Computed values

Task: estimate the DFT (PBEsol) result for Ti4AuZnC2 (P-6m2).
Answer: volume 13.4 Å³/atom

Task: estimate the AM05 result for Ge3SSe3Sn (Pm, monoclinic).
Answer: volume 23.4 Å³/atom

Task: estimate the PET-MAD-S 1.6 (machine-learned potential) result for AuCu2Zn (I4/mmm, tetragonal).
Answer: volume 13.6 Å³/atom

Task: estimate the DFT (PBEsol) result for Ba3Os2P6Rh3Ru (F222, orthorhombic).
Answer: volume 19.4 Å³/atom

Task: estimate the r²SCAN+D3(BJ) result for Pt3Sc2Ti3Y (Amm2, orthorhombic).
Answer: volume 18.9 Å³/atom

Q: What does r2SCAN meta-GGA give for InNaSe2 (R-3m, rhombohedral)?
A: The volume is 24.0 Å³/atom.
Experimentally, InNaSe2 (R-3m) has a volume of 23.79 Å³/atom (diffraction).

Task: estimate the MACE-MPA-0 (machine-learned potential) result for GaLaPd2 (P6_3/mmc, hexagonal).
Answer: volume 21.1 Å³/atom

Q: What does MACE-MPA-0 (machine-learned potential) give for Ag8Hf (I4/mmm, tetragonal)?
A: The volume is 18.3 Å³/atom.

Q: What does HSE06 hybrid DFT give for Zn4S3Te (I-42m)?
A: The volume is 22.0 Å³/atom.

Task: estimate the PET-OMAD-S (machine-learned potential) result for B8IrPt3 (Fmm2, orthorhombic).
Answer: volume 9.7 Å³/atom

Q: What does r2SCAN meta-GGA give for GeMg2O6Sn (C2/m, monoclinic)?
A: The volume is 10.0 Å³/atom.

Q: What does PET-OMat-S (machine-learned potential) give for ordered Ta0.75Nb0.25Pt2 (Immm, orthorhombic)?
A: The volume is 16.5 Å³/atom.